First-principles data

formula  symmetry  system  lab value  method  remark  result
SrPtGa₃  I4mm  -  -  DFT-PBEsol  -  mean density of states in a window of roughly ±0.2 eV centred on EF 0.412 states/eV per atom; modulus of rigidity (Hill average) 32.03 GPa; VRH-averaged elastic modulus E 84.46 GPa; C11 118.5 GPa; C12 36.65 GPa; C13 67.01 GPa
NbTaS₃Se  P3m1  -  -  DFT-HSE06  -  mean density of states in a window of roughly ±0.2 eV centred on EF 0.483 states/eV per atom
SrCaPt₂Ga  Imm2  -  -  SCAN+rVV10  -  mean density of states in a window of roughly ±0.2 eV centred on EF 0.357 states/eV per atom
PdSnF₆  R3̄  -  -  vdW-DF-cx  -  mean density of states in a window of roughly ±0.2 eV centred on EF 0.870 states/eV per atom
TiCr3  Immm  -  -  DFT-PBEsol  -  mean density of states in a window of roughly ±0.2 eV centred on EF 0.840 states/eV per atom; average Fermi velocity 3.562 10⁵ m/s
Sn₂GeSi  Pmm2  [010] axis strained uniaxially by -0.75%  -  DFT-PBEsol  -  mean density of states in a window of roughly ±0.2 eV centred on EF 0.071 states/eV per atom; E(ε) − E(0) 0.442 meV/atom; tension-positive uniaxial stress -0.645 GPa
Fe₇Ga  I4/mmm  (110) in-plane biaxial strain of +3%, no out-of-plane cell relaxation  -  OFR2  -  mean density of states in a window of roughly ±0.2 eV centred on EF 0.538 states/eV per atom; spin polarisation in the vicinity of the Fermi level -30.70 %; maximum atom-resolved spin moment 2.542 μ_B
BeCuSn₂As₄  I4̄2m  -  -  DFT-r2SCAN  -  mean density of states in a window of roughly ±0.2 eV centred on EF 0.480 states/eV per atom
BaSrPdMg  R3m  -  -  r2SCAN+SOC  -  mean density of states in a window of roughly ±0.2 eV centred on EF 0.718 states/eV per atom
YSc₂S₃  P3̄m1  -  -  DFT-HSE06  -  mean density of states in a window of roughly ±0.2 eV centred on EF 0.451 states/eV per atom
Ag₃BiS₄  I4̄2m  -  -  DFT-PBEsol  -  mean density of states in a window of roughly ±0.2 eV centred on EF 0.565 states/eV per atom; modulus of rigidity (Hill average) 11.38 GPa; VRH-averaged elastic modulus E 32.20 GPa; C11 72.12 GPa; C12 58.81 GPa; C13 58.62 GPa
TaMoW6  Cmmm  -  -  DFT (LDA)  -  mean density of states in a window of roughly ±0.2 eV centred on EF 0.440 states/eV per atom
ScAg₅Si  P4/mmm  -  -  DFT-r2SCAN  -  mean density of states in a window of roughly ±0.2 eV centred on EF 0.483 states/eV per atom
SrHgIn2Ge  I4mm  -1.6% biaxial strain in the (110) plane  -  mBEEF  -  mean density of states in a window of roughly ±0.2 eV centred on EF 0.295 states/eV per atom; E(ε) − E(0) 2.244 meV/atom; average in-plane stress (σxx + σyy)/2 (tensile > 0) -0.747 GPa
TiMo₂Ga  P4/mmm  -  -  DFT-PBEsol  -  mean density of states in a window of roughly ±0.2 eV centred on EF 0.521 states/eV per atom; isotropically averaged Drude plasma energy 5.373 eV; Drude plasma frequency for light polarized in the basal plane 5.839 eV; ħω_p,c 4.293 eV; ρ0λ averaged over transport directions 10.32 10⁻¹⁶ Ω m²; basal-plane ρλ 9.359 10⁻¹⁶ Ω m²
β-niobium subcarbide  P3̄1m  -  -  DFT-PBEsol  -  mean density of states in a window of roughly ±0.2 eV centred on EF 0.470 states/eV per atom
InAlSn2  P4/mmm  -  -  DFT-r2SCAN  -  mean density of states in a window of roughly ±0.2 eV centred on EF 0.431 states/eV per atom
iridium  -  (111) in-plane biaxial strain of +1.6%, no out-of-plane cell relaxation  Ir (Fm-3m): product of resistivity and mean free path 3.8 10⁻¹⁶ Ω m² (film, 295 K, by Fuchs' model, Fuchs-Sondheimer fit of resistivity against thickness)  vdW-DF2  -  mean density of states in a window of roughly ±0.2 eV centred on EF 1.231 states/eV per atom; average Fermi velocity 6.293 10⁵ m/s; isotropically averaged Drude plasma energy 9.309 eV; Drude plasma frequency for light polarized in the basal plane 9.325 eV; ħω_p,c 9.278 eV; ρ0λ averaged over transport directions 3.995 10⁻¹⁶ Ω m²
Sn₄S₅  I4/m  biaxial ε∥ = +2.4%, (110) plane  -  r2SCAN+D3(BJ)  -  mean density of states in a window of roughly ±0.2 eV centred on EF 0.398 states/eV per atom; E(ε) − E(0) 7.756 meV/atom; average in-plane stress (σxx + σyy)/2 (tensile > 0) 1.975 GPa
LaCo2Ga2B  P4/mmm  -  -  PBEsol+SOC  -  mean density of states in a window of roughly ±0.2 eV centred on EF 0.558 states/eV per atom; maximum atom-resolved spin moment 0.683 μ_B; maximum absolute local orbital moment 0.034 μ_B
Ru₂GeGa  P4/mmm  -  -  DFT-r2SCAN  -  mean density of states in a window of roughly ±0.2 eV centred on EF 0.530 states/eV per atom; average Fermi velocity 4.944 10⁵ m/s; isotropically averaged Drude plasma energy 7.073 eV; Drude plasma frequency for light polarized in the basal plane 7.101 eV; ħω_p,c 7.017 eV; ρ0λ averaged over transport directions 8.667 10⁻¹⁶ Ω m²
La₂AuAg₃  Pmm2  pressure: 2 GPa  -  vdW-DF-cx  -  mean density of states in a window of roughly ±0.2 eV centred on EF 0.893 states/eV per atom
Heusler FeCo2Ge  Fm-3m  -1.2% uniaxial strain along [110]  -  DFT-r2SCAN  -  mean density of states in a window of roughly ±0.2 eV centred on EF 0.154 states/eV per atom; average Fermi velocity 9.805 10⁵ m/s; spin polarisation in the vicinity of the Fermi level 95.36 %; maximum atom-resolved spin moment 3.140 μ_B; E(ε) − E(0) 1.337 meV/atom; tension-positive uniaxial stress -3.208 GPa
NiAg₅  Cmmm  -  -  DFT-PBEsol  -  mean density of states in a window of roughly ±0.2 eV centred on EF 0.389 states/eV per atom
BaMgAl3  I-4m2  -1% uniaxial strain along [100]  -  MS-PBEl  -  mean density of states in a window of roughly ±0.2 eV centred on EF 0.326 states/eV per atom; E(ε) − E(0) 0.555 meV/atom; tension-positive uniaxial stress -0.728 GPa
L12 Pt3Ti  Pm-3m  -  -  WC  doubtful  mean density of states in a window of roughly ±0.2 eV centred on EF 0.420 states/eV per atom
ScPb  Cmcm  -  -  N12  -  mean density of states in a window of roughly ±0.2 eV centred on EF 0.658 states/eV per atom; average Fermi velocity 3.965 10⁵ m/s
BaLa2InN  P4/mmm  -  -  BLYP  -  mean density of states in a window of roughly ±0.2 eV centred on EF 0.754 states/eV per atom
Ba2P  I41/amd  on the lattice of Sr2P  -  r2SCAN+SOC  -  mean density of states in a window of roughly ±0.2 eV centred on EF 0.591 states/eV per atom
V₂B₃  Cmcm  [100] axis strained uniaxially by +3%  -  r2SCAN+rVV10  -  mean density of states in a window of roughly ±0.2 eV centred on EF 0.395 states/eV per atom; E(ε) − E(0) 10.36 meV/atom; tension-positive uniaxial stress 13.20 GPa
Fe₂Ni₃Ag  P4/mmm  -  -  MS1  -  mean density of states in a window of roughly ±0.2 eV centred on EF 0.705 states/eV per atom; spin polarisation in the vicinity of the Fermi level -58.69 %; maximum atom-resolved spin moment 2.883 μ_B
InAu₂Sb  R3̄m  [11̄00] axis strained uniaxially by +2.4%  -  DFT-HSE06  -  mean density of states in a window of roughly ±0.2 eV centred on EF 0.385 states/eV per atom; average Fermi velocity 12.11 10⁵ m/s; tension-positive uniaxial stress -0.209 GPa